When Pt2Ge in Pnma, orthorhombic (on the lattice of Ni2Ge) is calculated with PBEsol, the density of states within about 0.4 eV of the Fermi energy is 0.311 states/eV per atom. When FeSbI in Pmn21 is calculated with PBE, the lowest optical phonon frequency at Γ (imaginary shown as negative) is 90.80 cm^-1. When Cd2AsBr in P3m1 is calculated with MACE-MPA-0+D3(BJ) (machine-learned potential) (remark: without LO-TO splitting), the ω_max(Γ) is 213 cm^-1. When RuPdNi2Ge4 in Pm is calculated with PBE, the density of states within about 0.2 eV of the Fermi energy is 0.357 states/eV per atom. We ran GW (G0W0 from PBE) on Cd2ZnS2Se in P3m1, trigonal and found that its theoretical direct gap Eg,dir is 1.259 eV. When TaNbCo6 in P-6m2, hexagonal (-1.2% uniaxial strain along [0001]) is calculated with r2SCAN, the cell volume per atom is 11.7 Å³ per atom. When HfTiN2 in P4/mmm, tetragonal is calculated with PBEsol, the cell volume per atom is 10.5 Å³ per atom. In experiments on KBSi2O6 (P212121) at ambient pressure, the volume is 12.23 Å³/atom (diffraction). We ran PET-OMAD-S+D3(BJ) (machine-learned potential) on KBSi2O6 in P212121, orthorhombic (at 1.5 GPa) and found that its cell volume per atom is 11.7 Å³ per atom.